RuCu3Al4 [P4/mmm]
functional: r2SCAN+rVV10
cell volume per atom: 13.0 Å3/atom

GeCO2Cl [C2/m], on the lattice of PbCO2Cl
functional: r2SCAN
low-frequency dielectric constant: 6.6

SrIrAl4Si2 [P4/mmm]
functional: HSE06
minimum optical phonon frequency ω_min at the Γ point (imaginary modes negative): 92.54 cm⁻¹

InB3As4 [R3m], at 10 GPa
functional: r2SCAN
remark: without LO-TO splitting
highest Γ-point phonon frequency: 740 cm⁻¹

Cu4As [I4/m]
functional: HSE06
formation enthalpy: -0.01 eV atom⁻¹

Li2HgCl4 [I-42m], at 0.5 GPa
functional: HLE17
calculated energy gap: 3.82 eV

ZnWO4 [P2/c], -2% uniaxial strain along [010]
functional: HSE06
calculated energy gap: 4.56 eV

Zr2Cr3Ir [R-3m]
functional: SevenNet-l3i5 (machine-learned potential)
formation enthalpy: -0.34 eV atom⁻¹

SnPbGe3Si3 [Pm]
functional: HISS
cell volume per atom: 24.6 Å3/atom

SrPtTeO6 [P312]
functional: r2SCAN+D3(BJ)
hole conductivity effective mass (directional harmonic mean): 3.097 m_0

GaAl4NAs4 [Imm2], at 6 GPa
functional: GFN1-xTB (tight binding)
remark: without LO-TO splitting
highest Γ-point phonon frequency: 582 cm⁻¹

Fe5Al4Si [P4/mmm], +3% biaxial strain in the (110) plane
functional: optB86b-vdW
density of states within about 0.2 eV of the Fermi energy: 1.087 states/eV per atom
spin polarization near the Fermi level: -60.98 %
largest local magnetic moment (spin contribution): 0.777 μB

B20 NiSi [P213], +1.2% uniaxial strain along [111]
functional: HSEsol
calculated energy gap: 0.00 eV
measured: unstrained NiSi (Pnma): band gap = 0 eV (a metal, no gap)

ordered Si0.5Sn0.5 [Cm], at 6 GPa
functional: HSEsol
cell volume per atom: 24.3 Å3/atom

KBiTe2 [R-3m]
functional: PBEsol
minimum optical phonon frequency ω_min at the Γ point (imaginary modes negative): 69.18 cm⁻¹
κl,avg (300 K): 1.812 W/mK
lattice thermal conductivity κ⊥ (normal to c) at 300 K: 2.059 W/mK
lattice thermal conductivity κL along c at 300 K: 1.319 W/mK
directionally averaged lattice thermal conductivity at 300 K without isotope scattering: 1.828 W/mK

NiC2N2SeS [Cm], +3% uniaxial strain along [010]
functional: r2SCAN+rVV10
minimum optical phonon frequency ω_min at the Γ point (imaginary modes negative): 111.7 cm⁻¹

Al2PAs [P3m1]
functional: PET-OMat-S (machine-learned potential)
cell volume per atom: 22.2 Å3/atom

hexagonal InFeO3 [P63/mmc], at 9 GPa
functional: HSE06
remark: not the ground state
calculated energy gap: 1.88 eV

HfMo2O8 [P-3m1], -3.6% biaxial strain in the (0001) plane
functional: vdW-DF2
elastic strain energy: 17.17 meV atom⁻¹
mean in-plane normal stress in the tension-positive convention: -4.357 GPa

AlNiF6 [R-3], on the lattice of CrNiF6
functional: PBEsol+DMFT
maximum PM-phase persistent d-shell moment: 2.825 μB
instantaneous d-shell moment (maximum over sites): 2.852 μB

CaPtP [I4_1md]
functional: optB88-vdW
cell volume per atom: 19.8 Å3/atom

La2O2Te [P-3m1]
functional: SevenNet-l3i5 (machine-learned potential)
cell volume per atom: 22.8 Å3/atom
measured: La2O2Te (I4/mmm): volume = 22.26 Å³/atom (diffraction)

Cd2V2O7 [C2/m]
functional: LDA
remark: doubtful: it includes the strain energy of another functional's geometry
formation enthalpy: -2.19 eV atom⁻¹

VNbCSn [P-3m1]
functional: PBEsol
density of states within about 0.2 eV of the Fermi energy: 0.571 states/eV per atom
Hill shear modulus: 87.15 GPa
modulus of elasticity (Hill average): 222.7 GPa
elastic tensor component C11: 276.1 GPa
elastic tensor component C12: 110.2 GPa
elastic tensor component C13: 113.6 GPa